Simulation summary

Cs1 Mn1 Te2 [P-1, triclinic], cadmium on the manganese site, 1/8 substitution by r2SCAN meta-GGA => lattice constant a 3.999 Å, lattice constant b 7.334 Å, lattice constant c 10.70 Å, mean distance from the doped site to its 5 nearest neighbours 2.919 Å, change in volume per atom 1.123 %
MgZn3O4 [Cc] by r2SCAN meta-GGA => lattice constant a 6.484 Å, lattice constant b 11.23 Å, lattice constant c 6.110 Å
Fe1 Ir2 Ti3 [P4/mmm, tetragonal] by r2SCAN meta-GGA => lattice constant a 2.938 Å, lattice constant c 9.853 Å
Ca1 O4 Ti2 [Cmcm, orthorhombic] by DFT (PBEsol) => lattice constant a 3.025 Å, lattice constant b 9.698 Å, lattice constant c 10.02 Å; vs lab value: a = 3.136, b = 9.727, c = 9.976 Å (diffraction, on the paper's own axes)
Fe1 N1 Ni2 Pd1 [P4/mmm, tetragonal], manganese on the iron site, 1/6 substitution by DFT (PBEsol) => lattice constant a 3.757 Å, lattice constant c 3.795 Å, mean distance from the doped site to its 2 nearest neighbours 1.913 Å, change in volume per atom 0.336 %
Ge1 Ni4 Sb3 Y2 [P-4m2, tetragonal], tin on the antimony site (4-fold site), 1/12 substitution by r2SCAN meta-GGA => lattice constant a 4.254 Å, lattice constant c 10.06 Å, mean distance from the doped site to its 4 nearest neighbours 2.475 Å, change in volume per atom -0.224 %
Al1 Au3 Y2 Zn4 [C222, orthorhombic], cadmium on the gold site (8-fold site), 1/9 substitution by r2SCAN meta-GGA => lattice constant a 5.675 Å, lattice constant b 5.704 Å, lattice constant c 11.75 Å, mean distance from the doped site to its 8 nearest neighbours 2.758 Å, change in volume per atom 0.951 %
O4 W1 Zn1 [P21/c, monoclinic] by HSE06 hybrid DFT => lattice constant a 5.566 Å, lattice constant b 4.697 Å, lattice constant c 5.546 Å, density 7.768 g/cm³, mean distance to the nearest neighbour 1.903 Å, β of the conventional cell 112.6 °; vs lab value: O4 W1 Zn1 (P2/c): density = 7.8 g/cm³ (experimental density)
Hf1 S2 Se6 Sn3 [Pm, monoclinic] by r2SCAN+D3(BJ) => lattice constant a 6.547 Å, lattice constant b 3.767 Å, lattice constant c 12.38 Å
Fe3 Ge2 [C2/m, monoclinic], osmium on the iron site, 1/18 substitution by r2SCAN meta-GGA => lattice constant a 8.718 Å, lattice constant b 5.057 Å, lattice constant c 6.952 Å, mean distance from the doped site to its 11 nearest neighbours 2.592 Å, change in volume per atom 1.422 %
S7 Se1 Sn3 Zr1 [P3m1, trigonal] by r2SCAN+D3(BJ) => lattice constant a 3.683 Å, lattice constant c 23.82 Å
Cd1 O4 Ti1 Tl2 [I-4, tetragonal] by HSE06 hybrid DFT => lattice constant a 5.719 Å, lattice constant c 9.174 Å, density 7.007 g/cm³, mean distance to the nearest neighbour 2.101 Å, mean distance from Tl to its 4 nearest neighbours 2.763 Å
Sn1 Te1 [Pnma, orthorhombic], aluminum on the tin site, 1/16 substitution by r2SCAN+rVV10 => lattice constant a 12.37 Å, lattice constant b 4.384 Å, lattice constant c 4.668 Å, mean distance from the doped site to its 3 nearest neighbours 2.739 Å, change in volume per atom -1.957 %
Sc4C2F3, N substituting for C in a sheet, 1 in 8 by r2SCAN meta-GGA => lattice constant a 3.281 Å, height between the outermost atoms 10.27 Å, mean distance from the doped site to its 6 nearest neighbours 2.241 Å, change in area per atom -0.187 %
SnGe5Se3Te3 [Cm] by r2SCAN meta-GGA => lattice constant a 14.81 Å, lattice constant b 4.108 Å, lattice constant c 12.00 Å
O2 Sb1 Y2 [Fmmm, orthorhombic] by r2SCAN meta-GGA => lattice constant a 5.432 Å, lattice constant b 5.436 Å, lattice constant c 13.29 Å, density 5.612 g/cm³, mean distance to the nearest neighbour 2.476 Å, mean distance from Sb to its 20 nearest neighbours 3.705 Å
vysotskite (PdS) [P42/m] by HSE06 hybrid DFT => lattice constant a 6.452 Å, lattice constant c 6.616 Å; vs lab value: a = 6.429, c = 6.608 Å (PdS type, tP16)
MgC2 [P42/mnm], As substituting for Mg, 1 in 16 by HSE06 hybrid DFT => lattice constant a 3.953 Å, lattice constant c 4.938 Å, change in volume per atom 1.060 %
ordered Hf0.625Ti0.375C [Cm, monoclinic], nitrogen on the carbon site (site 4 of 8), 1/24 substitution by r2SCAN meta-GGA => lattice constant a 5.557 Å, lattice constant b 3.209 Å, lattice constant c 20.90 Å, mean distance from the doped site to its 6 nearest neighbours 2.302 Å, change in volume per atom -0.275 %
Cs3 F1 O4 Te1 [P-43m, cubic] by HSE06 hybrid DFT => lattice constant a 6.213 Å
Al1 Ge1 V6 [Pm-3, cubic], lead on the germanium site, 1/4 substitution by r2SCAN meta-GGA => lattice constant a 4.796 Å, mean distance from the doped site to its 12 nearest neighbours 2.788 Å, change in volume per atom 2.300 %
ordered Sc1.5Al1.5NO3 [C2/m, monoclinic], yttrium on the scandium site (4-fold site), 1/6 substitution by r2SCAN meta-GGA => lattice constant a 10.33 Å, lattice constant b 5.969 Å, lattice constant c 6.053 Å, mean distance from the doped site to its 4 nearest neighbours 2.125 Å, change in volume per atom 2.163 %
MgPbSnSe3 [P3m1], Li substituting for Sn, 1 in 4 by r2SCAN meta-GGA => lattice constant a 4.107 Å, lattice constant c 10.28 Å, mean distance from the doped site to its 6 nearest neighbours 2.906 Å, change in volume per atom -3.257 %
As1 Ba4 N2 P1 Zn2 [Pm, monoclinic] by HSE06 hybrid DFT => lattice constant a 7.141 Å, lattice constant b 4.145 Å, lattice constant c 9.124 Å, density 5.274 g/cm³, mean distance to the nearest neighbour 2.349 Å, mean distance from P to its 2 nearest neighbours 2.438 Å
T′-La4Ni3O8, platinum on the nickel site (site 1 of 2), 1/6 substitution by r2SCAN meta-GGA => lattice constant a 3.986 Å, lattice constant c 26.40 Å, mean distance from the doped site to its 4 nearest neighbours 2.036 Å, change in volume per atom 2.513 %
C4 Hf1 Ta3 [Cmmm, orthorhombic] by r2SCAN meta-GGA => lattice constant a 6.365 Å, lattice constant b 9.007 Å, lattice constant c 3.180 Å
ZrNbSi2As2 [P4mm], Ti substituting for Zr, 1 in 4 by r2SCAN meta-GGA => lattice constant a 3.536 Å, lattice constant c 8.082 Å, mean distance from the doped site to its 9 nearest neighbours 2.722 Å, change in volume per atom -1.630 %
Co1 Ge3 Ni4 Y2 [P-4m2, tetragonal] by r2SCAN meta-GGA => lattice constant a 3.988 Å, lattice constant c 9.729 Å
orthorhombic BeSiN2 [Pna21], Pb substituting for Si, 1 in 16 by HSE06 hybrid DFT => lattice constant a 5.001 Å, lattice constant b 5.770 Å, lattice constant c 4.695 Å, mean distance from the doped site to its 4 nearest neighbours 2.054 Å, change in volume per atom 2.252 %
Al1 As1 Ga5 N5 [P3, trigonal] by r2SCAN meta-GGA => lattice constant a 5.732 Å, lattice constant c 5.369 Å
Hf1 O2 [Pca21, orthorhombic], silicon on the oxygen site (3-fold site), 1/16 substitution by HSE06 hybrid DFT => lattice constant a 5.309 Å, lattice constant b 5.111 Å, lattice constant c 5.143 Å, mean distance from the doped site to its 3 nearest neighbours 2.294 Å, change in volume per atom 4.168 %
Al2 Ni1 O4 [I41/amd, tetragonal], ruthenium on the aluminum site, 1/8 substitution by DFT (PBEsol) => lattice constant a 5.736 Å, lattice constant c 8.118 Å, mean distance from the doped site to its 6 nearest neighbours 2.035 Å, change in volume per atom 1.616 %